Calculated properties

## Zn3InGaO6 (R3m, #160), at p = 10 GPa
PBE results
volume per atom: 11.5 Å³/atom

## NaCl-type indium monoantimonide
SevenNet-l3i5 (machine-learned potential) results
volume per atom: 29.0 Å³/atom
experimental value: InSb (F-43m): volume = 34.12 Å³/atom (diffraction)

## CsInO2 (P63/mmc)
MACE-MPA-0+D3(BJ) (machine-learned potential) results
volume per atom: 17.2 Å³/atom

## Ba4TiSnO8 (C2/m, #12)
WC results
volume per atom: 15.7 Å³/atom

## β-Si3N4 (P63/m), -1.2% uniaxial strain along [1-100]
PBEsol results
volume per atom: 10.4 Å³/atom
experimental value: unstrained Si3N4 (P63/m): volume = 10.40 Å³/atom (295 K, diffraction)

## rocksalt lead monoselenide
PET-OMat-S (machine-learned potential) results
volume per atom: 30.0 Å³/atom
experimental value: volume = 28.71 Å³/atom (diffraction)

## PbCdI4 (P3m1, #156), +1.2% equibiaxial strain in (0001)
LDA results
volume per atom: 37.0 Å³/atom

## In5P4Sb (R3m, #160)
PBEsol results
volume per atom: 27.1 Å³/atom

## TaVMoSi6 (P2, #3)
PBE results
volume per atom: 13.8 Å³/atom

## LiPt (Pm-3m)
WC results
volume per atom: 12.4 Å³/atom
experimental value: LiPt (P-6m2): volume = 13.62 Å³/atom (diffraction)

## Ga2AlN3 (P3m1, #156)
r2SCAN+D3(BJ) results
volume per atom: 11.2 Å³/atom

## Ca3NP (Pm-3m)
r2SCAN results
volume per atom: 20.9 Å³/atom
experimental value: volume = 21.16 Å³/atom (diffraction)

## W4S3Se5 (P3m1, #156), P3m1 atomic arrangement with 15% mixed pairs
PET-OMAD-S+D3(BJ) (machine-learned potential) results
volume per atom: 17.9 Å³/atom

## Si3GeO8 (P2)
MACE-MPA-0 (machine-learned potential) results
volume per atom: 8.3 Å³/atom

## 4H-ZnS (P63mc), +3.6% biaxial strain in the (0001) plane
SevenNet-0 (machine-learned potential) results
volume per atom: 21.2 Å³/atom
experimental value: unstrained ZnS (4-layer polytype, P63mc): volume = 19.81 Å³/atom (diffraction)

## SnSi6C4Ge3 (R3m)
GFN1-xTB (tight binding) results
remark: doubtful: it relaxed to a cell whose proportions differ from the given one's by over 8%
volume per atom: 15.9 Å³/atom

## InB7P8 (Pmm2, #25), at p = 3 GPa
r2SCAN+D3(BJ) results
volume per atom: 15.8 Å³/atom

## germanium (Ia-3, #206), +3% equibiaxial strain in (110)
PBEsol results
volume per atom: 21.8 Å³/atom
experimental value: unstrained Ge (Fd-3m): volume = 22.63 Å³/atom (298 K, diffraction)

## ZrTaSiSn (Pmmm, #47), at p = 12 GPa
PBE results
volume per atom: 17.8 Å³/atom

## BaCaTi2O6 (I-42m), +1.2% biaxial strain in the (100) plane
rigid-ion Morse (force field) results
volume per atom: 12.4 Å³/atom

## anatase titanium(IV) oxide (I41/amd, #141), +1% equibiaxial strain in (001)
PBE results
volume per atom: 11.7 Å³/atom
experimental value: unstrained TiO2 (I41/amd): volume = 11.35 Å³/atom (298 K, diffraction)

## SbAlPAs (P3m1, #156)
r2SCAN results
volume per atom: 27.6 Å³/atom

## zincblende gallium bismide, uniaxially strained by +0.5% along [110]
PET-OMAD-S (machine-learned potential) results
volume per atom: 31.7 Å³/atom

## copper silver sulfide (Cmcm, #63)
PET-MAD-S 1.6 (machine-learned potential) results
volume per atom: 18.0 Å³/atom
experimental value: volume = 18.00 Å³/atom (diffraction)

## Fe2WMoO8 (P2, #3)
PBE results
volume per atom: 11.1 Å³/atom

## WMoN (R3m, #160), at p = 6 GPa
AM05 results
volume per atom: 11.7 Å³/atom

## cubic hafnium(IV) oxide (Fm-3m, #225)
SCAN results
volume per atom: 10.5 Å³/atom
experimental value: volume = 11.15 Å³/atom (diffraction)

## Ga3AlAs4 (Amm2, #38)
PET-OMat-S+D3(BJ) (machine-learned potential) results
volume per atom: 22.9 Å³/atom

## TaRu3 (Pm-3m, #221), uniaxially strained by +1% along [110]
LDA results
volume per atom: 14.0 Å³/atom

## Zn2SSe (P3m1, #156), +2% equibiaxial strain in (0001)
PET-OMat-S (machine-learned potential) results
volume per atom: 22.5 Å³/atom

## Mn4Al13Ge4 (F-43m, #216)
PBE results
volume per atom: 15.7 Å³/atom

## In3PSb2 (I-4m2, #119), +1.5% equibiaxial strain in (001)
PBE results
volume per atom: 33.4 Å³/atom